## PdAuSn2 [P-3m1], at p = 2 GPa
r²SCAN results
density of states within about 0.2 eV of the Fermi level: 0.318 states/eV per atom
mean Fermi velocity: 10.31 10⁵ m/s
shear modulus (Hill average): 29.59 GPa
Young's modulus (Hill average): 81.68 GPa
elastic constant C11: 137.9 GPa
elastic constant C12: 108.1 GPa

## FePt5Zn4 [P4/mmm]
GGA-PBEsol results
density of states within about 0.2 eV of the Fermi level: 0.375 states/eV per atom
spin polarisation near the Fermi level: -32.33 %
largest spin moment on one atom: 2.981 μB
magnetocrystalline anisotropy (positive for an easy axis): -0.129 meV/atom
magnetocrystalline anisotropy per volume (positive for an easy axis): -1.483 MJ/m³
orbital moment of the most magnetic element: 0.071 μB

## Fe2NiSn [P4/mmm], on the lattice of Ir2NiSn
LAK results
density of states within about 0.2 eV of the Fermi level: 0.519 states/eV per atom
mean Fermi velocity: 5.078 10⁵ m/s
spin polarisation near the Fermi level: -40.89 %
largest spin moment on one atom: 3.096 μB

## δ-AuSn, (0001) plane strained biaxially by -1%
HSE results
density of states within about 0.2 eV of the Fermi level: 0.295 states/eV per atom
mean Fermi velocity: 13.01 10⁵ m/s
energy relative to the unstrained cell: 2.419 meV/atom
mean in-plane stress, positive in tension: -1.626 GPa

## Mn2Ga3 [P-3m1], (0001) plane strained biaxially by -2.4%
v2-sregTM results
density of states within about 0.2 eV of the Fermi level: 0.666 states/eV per atom
spin polarisation near the Fermi level: 24.86 %
largest spin moment on one atom: 1.836 μB

## Zr2Co2Ag [Immm], on the lattice of Zr2Co2Cu
r²SCAN results
remark: doubtful: the average over energy may be far from the value at the Fermi level itself, and can even change the other way
density of states within about 0.2 eV of the Fermi level: 0.796 states/eV per atom

## AlB2-type NbB2 [P6/mmm], +4.5% shear strain between [1-100] and [11-20]
DFT-LDA results
density of states within about 0.2 eV of the Fermi level: 0.346 states/eV per atom
mean Fermi velocity: 8.030 10⁵ m/s

## Ta4Au [Fmmm]
OFR2 results
density of states within about 0.2 eV of the Fermi level: 0.965 states/eV per atom

## Nb5Mo [P4/mmm]
OFR2 results
density of states within about 0.2 eV of the Fermi level: 1.181 states/eV per atom

## ZrTiIr [Imma], (001) plane strained biaxially by +0.5%
GGA-PBEsol results
density of states within about 0.2 eV of the Fermi level: 0.800 states/eV per atom
energy relative to the unstrained cell: 0.622 meV/atom
mean in-plane stress, positive in tension: 1.282 GPa

## Mn2PtIn3 [P4/mmm]
PBEsol+SOC results
density of states within about 0.2 eV of the Fermi level: 0.651 states/eV per atom
largest spin moment on one atom: 3.315 μB
largest orbital moment on one atom, in size: 0.024 μB

## ordered Sr0.5Ca0.5P2 [C2], at p = 3 GPa
vdW-DF3-opt1 results
remark: doubtful: the k-mesh, or the interpolation on it, may be too coarse
density of states within about 0.2 eV of the Fermi level: 0.265 states/eV per atom

## NiSbSe4 [C2/m], at 2 GPa
optB88-vdW results
density of states within about 0.2 eV of the Fermi level: 0.611 states/eV per atom

## Ta4RhFe3 [P4/mmm], [100], [001] shear strain component = +2.25%
GGA-PBEsol results
density of states within about 0.2 eV of the Fermi level: 0.902 states/eV per atom
spin polarisation near the Fermi level: 37.71 %
largest spin moment on one atom: 1.340 μB
energy relative to the unstrained cell: 1.435 meV/atom
shear stress: 1.431 GPa

## V3Fe2Pt [P3m1]
r²SCAN results
remark: doubtful
density of states within about 0.2 eV of the Fermi level: 1.052 states/eV per atom
spin polarisation near the Fermi level: -18.91 %
largest spin moment on one atom: 2.925 μB

## Pt8Cu [I4/mmm]
r²SCAN results
density of states within about 0.2 eV of the Fermi level: 1.136 states/eV per atom
shear modulus (Hill average): 79.28 GPa
Young's modulus (Hill average): 216.0 GPa
elastic constant C11: 375.8 GPa
elastic constant C12: 184.5 GPa
elastic constant C13: 223.5 GPa

## ScZr2As [Cmcm]
r2SCAN+SOC results
density of states within about 0.2 eV of the Fermi level: 0.934 states/eV per atom

## epsilon-Fe3N
MS1 results
density of states within about 0.2 eV of the Fermi level: 0.611 states/eV per atom
spin polarisation near the Fermi level: -45.96 %
largest spin moment on one atom: 2.226 μB
expt.: ordered moment = 2.2 μB (powder, for Fe, 4.2 K, time-of-flight neutron diffraction)

## Ta3Ir2 [P4/mmm]
BLYP results
density of states within about 0.2 eV of the Fermi level: 0.913 states/eV per atom

## HfCr3Al2C2 [P3m1]
HSE results
density of states within about 0.2 eV of the Fermi level: 0.263 states/eV per atom
shear modulus (Hill average): 140.9 GPa
Young's modulus (Hill average): 339.5 GPa
elastic constant C11: 372.7 GPa
elastic constant C12: 90.54 GPa
elastic constant C13: 118.1 GPa

## InScBi [P4/nmm]
vdW-DF2 results
density of states within about 0.2 eV of the Fermi level: 1.002 states/eV per atom

## Ba2ZnAg3Sn4 [P-4m2]
LAK results
density of states within about 0.2 eV of the Fermi level: 0.439 states/eV per atom

## LaPdAl5 [P4/mmm]
BLYP results
density of states within about 0.2 eV of the Fermi level: 0.457 states/eV per atom
shear modulus (Hill average): 38.56 GPa
Young's modulus (Hill average): 94.90 GPa
elastic constant C11: 126.1 GPa
elastic constant C12: 19.09 GPa
elastic constant C13: 27.56 GPa

## KCu4S3 [P4/mmm], (001) plane strained biaxially by +2%
optB88-vdW results
density of states within about 0.2 eV of the Fermi level: 0.505 states/eV per atom

## face-centered cubic Hf
LAK results
density of states within about 0.2 eV of the Fermi level: 1.224 states/eV per atom
mean Fermi velocity: 4.608 10⁵ m/s

## Y2Al3Si2 [C2/m], (100) plane strained biaxially by -2.4%
HISS results
density of states within about 0.2 eV of the Fermi level: 0.240 states/eV per atom

## ReAu3Cu [C2/c], -3% biaxial strain in the (100) plane
HSE12s results
remark: doubtful: the cells may differ in a second way, such as a distortion that only some of them made, so their differences needn't come from the stated change
density of states within about 0.2 eV of the Fermi level: 0.278 states/eV per atom
spin polarisation near the Fermi level: 11.65 %
largest spin moment on one atom: 2.354 μB

## NbVRu4Zn2 [P4/mmm], under uniaxial strain of +0.5% in the [110] direction
GGA-PBEsol results
density of states within about 0.2 eV of the Fermi level: 0.636 states/eV per atom
energy relative to the unstrained cell: 0.288 meV/atom
uniaxial stress, positive in tension: 1.536 GPa

## V4CoNi4 [I4/mmm]
r²SCAN results
density of states within about 0.2 eV of the Fermi level: 1.288 states/eV per atom

## Ti6Ga2N [Fm-3m]
rSCAN results
density of states within about 0.2 eV of the Fermi level: 1.259 states/eV per atom

## CaScSb2 [I4/mmm], under biaxial strain of +3.6% in the (001) plane, other dimensions fixed
r²SCAN results
density of states within about 0.2 eV of the Fermi level: 0.665 states/eV per atom
energy relative to the unstrained cell: 20.43 meV/atom
mean in-plane stress, positive in tension: 2.861 GPa

## Y3Si [R-3m]
rVV10 results
density of states within about 0.2 eV of the Fermi level: 1.748 states/eV per atom
mean Fermi velocity: 1.995 10⁵ m/s